- wurtzite ZnSe (P63mc): MS2 volume 23 Å³ per atom [expt.: volume = 22.39 Å³/atom (diffraction)]
- Ga3AlO6 (#146), (0001) in-plane biaxial strain of +1.6%: GFN1-xTB (tight binding) volume 11 Å³ per atom